Calculated properties

We ran SCAN on ordered AlP0.6Sb0.4 (R3m, No. 160) and found that its volume per atom is 23.7 Å³ per atom.

In the lab, unstrained BaZrO3 (Pm-3m) shows a volume of 14.73 Å³/atom (diffraction). We ran rigid-ion Morse (force field) on cubic BaZrO3 (Pm-3m, No. 221) (uniaxial strain ε = +1.2% along [111]) and found that its volume per atom is 14.8 Å³ per atom.

We ran PBE on Nb3Cr2N5 (C2/m, No. 12) ((100) biaxial strain, ε = +1.2%) and found that its volume per atom is 10.2 Å³ per atom.

Experiment gives unstrained NbO2 (I41/a) a volume of 11.71 Å³/atom (diffraction). When NbO2 (I41/amd) (-1.5% biaxial strain in the (001) plane) is calculated with SevenNet-l3i5 (machine-learned potential), the volume per atom is 12.3 Å³ per atom.

When ordered Na0.5Li0.5Pd3 (C2/m, No. 12) ((001) biaxial strain, ε = -1%) is calculated with PBEsol, the volume per atom is 14.5 Å³ per atom.

We ran r2SCAN on Zr9Nb (P-6m2, No. 187) (under 10 GPa) and found that its volume per atom is 21.0 Å³ per atom.

Measurements on NaCuO (I4/mmm) find a volume of 15.27 Å³/atom (diffraction). We ran SevenNet-0+D3(BJ) (machine-learned potential) on NaCuO (I4/mmm, No. 139) and found that its volume per atom is 14.7 Å³ per atom.

Measurements on MgCO3 (R-3c) find a volume of 9.31 Å³/atom (diffraction). We ran PBE on MgCO3 (Pnma, No. 62) and found that its volume per atom is 9.9 Å³ per atom.

We ran PBEsol on MnFeNi6 (P4/mmm, No. 123) ((100) biaxial strain, ε = +0.5%) and found that its volume per atom is 10.8 Å³ per atom.

When Mn2FePd (P4/mmm, No. 123) is calculated with SevenNet-l3i5 (machine-learned potential), the volume per atom is 13.8 Å³ per atom.

We ran PET-OMAD-S (machine-learned potential) on LuOH (Fddd, No. 70) (under 9 GPa) and found that its volume per atom is 11.9 Å³ per atom.

We ran PBEsol on AgBGe (P63/mmc, No. 194) and found that its volume per atom is 14.7 Å³ per atom.

When InGa2Al2As5 (Cm, No. 8) ((001) biaxial strain, ε = +2%) is calculated with r2SCAN, the volume per atom is 24.4 Å³ per atom.

Measurements on LaAlO3 (Pm-3m) find a volume of 11.08 Å³/atom (diffraction). When cubic LaAlO3 (Pm-3m) is calculated with PBE, the volume per atom is 11.2 Å³ per atom.

We ran LDA on ordered NaBr0.75Cl0.25 (Pm-3m, No. 221) ((001) biaxial strain, ε = -1%) and found that its volume per atom is 23.0 Å³ per atom.

We ran PET-OMat-S (machine-learned potential) on Sc2InAl2N5 (C2/m) and found that its volume per atom is 10.6 Å³ per atom.

We ran PBEsol on Ba2PbSnO6 (P4/mmm, No. 123) (uniaxial strain ε = +0.5% along [110]) and found that its volume per atom is 14.9 Å³ per atom.

When IrCo3Si4 (Pm) is calculated with PBEsol, the volume per atom is 12.0 Å³ per atom.

When Ti2Mo3Ni (P3m1) (at 2.5 GPa) is calculated with PET-OMAD-S (machine-learned potential), the volume per atom is 14.7 Å³ per atom.

We ran rev-vdW-DF2 on ordered ReS1.5Te0.5 (Pmn21, No. 31) and found that its volume per atom is 19.6 Å³ per atom.

When Pb2SnSSe2 (Immm, No. 71) (uniaxial strain ε = -0.75% along [100]) is calculated with PBE, the volume per atom is 28.6 Å³ per atom.

We ran PBEsol on ordered Ta0.5Nb0.5P (Imm2, No. 44) and found that its volume per atom is 15.5 Å³ per atom.

We ran PBE+SOC on BaZr3 (Fm-3m, No. 225) and found that its volume per atom is 26.5 Å³ per atom.

We ran PBEsol on SnHfSi2O8 (Imm2, No. 44) ((001) biaxial strain, ε = -0.8%) and found that its volume per atom is 10.0 Å³ per atom.

We ran PET-OMAD-S (machine-learned potential) on TaMo (R-3m, No. 166) ((0001) biaxial strain, ε = +3%) and found that its volume per atom is 16.8 Å³ per atom.

When YSc3Al2N6 (Cm) (-1% uniaxial strain along [001]) is calculated with PBE, the volume per atom is 11.5 Å³ per atom.

When Nb2GaC MAX phase (P63/mmc) is calculated with PET-OMat-S (machine-learned potential), the volume per atom is 14.8 Å³ per atom.

When Mn2Pd3Ni3 (P-4m2, No. 115) is calculated with MACE-MPA-0 (machine-learned potential), the volume per atom is 13.5 Å³ per atom.

When Co2NiPtCu4 (P4mm, No. 99) is calculated with revTPSS, the volume per atom is 11.5 Å³ per atom.

We ran PBE+D3 on Sn3ZnO4 (Pmm2) (+2% biaxial strain in the (001) plane) and found that its volume per atom is 18.4 Å³ per atom.

When Ba2ZrTiO6 (Amm2, No. 38) is calculated with MACE-MPA-0 (machine-learned potential), the volume per atom is 14.6 Å³ per atom.

We ran PBEsol on Sn3GeO8 (P2) and found that its volume per atom is 11.3 Å³ per atom.